* PdPt3Co4 (Pmmm), at 12 GPa: EAM (force field) volume 12 Å³ per atom
* briartite (FeCu2GeS4), +1.6% uniaxial strain along [001], other dimensions held: DFT (PBE) (remark: not the ground state) density of states within about 0.2 eV of the Fermi level 0.242 states/eV per atom, spin polarisation near the Fermi level -56.61 %, largest spin moment on one atom 3.018 μB, energy relative to the unstrained cell 1.463 meV/atom, uniaxial stress, positive in tension 1.551 GPa [experiment: unstrained FeCu2GeS4 (I-42m): ordered moment = 3.5 μB (for Fe, 4.2 K, powder neutron diffraction)]
* Ti2GeO6 (C2): MACE-MPA-0 (machine-learned potential) volume 18 Å³ per atom
* AlInS3 (C2/m): DFT (PBE) mean electron mass 0.14 electron masses
* kutnohorite MnCaC2O6, on the lattice of CaMgC2O6: DFT (PBEsol) largest spin moment on one atom 4.359 μB
* L12 Fe3Pd (Pm-3m): DFT (PBE) net moment 2.1 μB per atom
* Nb2SiN (P4/mmm): PET-OMAD-S (machine-learned potential) elastic constant C44 51.26 GPa, Poisson's ratio (Hill average) 0.318, longitudinal speed of sound in a polycrystal 6.683 km/s, transverse speed of sound in a polycrystal 3.454 km/s, elastic Debye temperature 481.2 K
* InAlSe3 (P63/mmc), at 6 GPa: DFT (PBE) lattice constant a 4.097 Å, lattice constant c 15.85 Å, density 5.459 g/cm³, mean distance to the nearest neighbour 2.513 Å, mean distance from the Se site to its first shell of neighbours 2.434 Å